Computed values

At the r²SCAN level, WNi3 [I4/mmm] shows a net magnetization of 0.00 μB per atom.
According to r²SCAN, In₂CdSe₄ [I4̄2m, tetragonal] has a computed minimum direct band gap of 1.24 eV. Measurements on In2CdSe4 (pseudocubic, P-42m) find a smallest direct gap of 1.72 eV (300 K, optical).
At the the study of adsorption in HSE06 (starting from r2SCAN's structures) level, the (131) face of Nb₂TiC₃ [C2/m, monoclinic] shows a DFT-HSE06 adsorption energy of atomic hydrogen of 0.043 eV.
At the r²SCAN level, Ga₃Sr₃N₅ [P1̄, triclinic] shows an E_form of -0.76 eV atom⁻¹.
At the HSE level, InBi₂S₄I [C2/m, monoclinic] shows a computed minimum direct band gap of 2.14 eV.
At the r2SCAN+rVV10 level, Bi₂Pb₂Te₅ [P3̄m1, trigonal] shows a net magnetization of 0.00 μB per atom.
According to r²SCAN, monazite-type CaSO4 [P21/c] has an E_form of -2.38 eV atom⁻¹. Measurements on CaSO4 (β) find a formation enthalpy of -1420.8 kJ/mol (298 K).
At the r²SCAN level, Y3Te2 [R-3m] shows a maximum local moment m_max of 0.19 μ_B, a Js of 0.05 T, a Fermi-level spin polarization magnitude of 45 % and an energy of the lowest non-ferromagnetic order relative to the ferromagnetic state of 5 meV per magnetic atom.
According to r²SCAN, SnMo₃Nb₃Si [R3, rhombohedral] has a modulus of rigidity of 111 GPa and a modulus of elasticity in tension of 284 GPa.
At the r²SCAN level, the (011) face of ZnNi₂P [Pnma, orthorhombic] (ISPIN = 1) shows a surface energy per unit area of 1.31 J m-2.
According to r2SCAN+rVV10, MgIn2Te4 [R-3m] has an atomic volume of 33.9 Å3/atom.
According to r²SCAN, LiTa6O15 [Pmc21] has a density of 7.57 g/cm^3, an energy above the convex hull of competing phases of 91 meV/atom, an E_coh of 7.13 eV atom⁻¹ and an electronic density of states at the Fermi level N(EF) of 0.02 per eV per atom.
At the r2SCAN+U level, monoclinic FeAsO₄ [P2₁/c, monoclinic] shows a maximum local moment m_max of 3.90 μ_B, a Js of 0.00 T and an energy of the lowest non-ferromagnetic order relative to the ferromagnetic state of -34 meV per magnetic atom. Experiment gives it an ordered moment of 4.01 μB (for Fe, 4.2 K, time-of-flight neutron powder diffraction).
According to r²SCAN, SrSiO3 [Pm-3m] has a net magnetization of 0.00 μB per atom.
According to the study of doping limits (r2SCAN+rVV10, against HSE06's band edges), Bi₂CsBr₇ [P1̄, triclinic] has an n-type Fermi-level limit below EC of 0.90 eV.
According to r²SCAN, Mn2Ni [Immm] has an atomic volume of 13.1 Å3/atom.
According to r²SCAN, Sr₃K₂Br₈ [C2/m, monoclinic] has a density of 3.05 g/cm^3, an energy above the convex hull of competing phases of 34 meV/atom and an E_coh of 3.63 eV atom⁻¹.
At the r²SCAN level, Ti2Ta4Nb5 [P-1] shows an E_form of 0.02 eV atom⁻¹.
According to r²SCAN, UNi4Zn [F-43m] has an atomic volume of 13.3 Å3/atom.
At the r²SCAN level, Ga₅Ta₆ [P6₃/mmc, hexagonal] shows an atomic volume of 16.9 Å3/atom.
According to r2SCAN+rVV10, Ga3SbTe3 [Cm] has a density of 5.55 g/cm^3, an energy above the convex hull of competing phases of 36 meV/atom and an E_coh of 3.09 eV atom⁻¹.
At the the study of a defect in DD-RSH-CAM (with r2SCAN's lattice and size correction) level, Hᵢ in Ag₃AsS₄ [Pmn2₁, orthorhombic] shows an EA − E_VBM of the defect (DD-RSH-CAM) of 1.36 eV, a deepest defect level from the nearest band edge (DD-RSH-CAM) of 0.87 eV, a DD-RSH-CAM donor level of Hi below the conduction band minimum of 0.87 eV and a ΔE_form(H_i, q = +1, EF = E_VBM) from DD-RSH-CAM with a H₂(g) reservoir of -0.05 eV.
At the r²SCAN level, neutral V_{O} in PdSb₂O₆ [P3̄1m, trigonal] (O-rich) shows an energy of formation of 3.54 eV.
According to HSE, Ga₂CaSe₄ [Cccm, orthorhombic] has a computed minimum direct band gap of 2.85 eV and a computed band gap in the presence of spin-orbit coupling of 2.66 eV.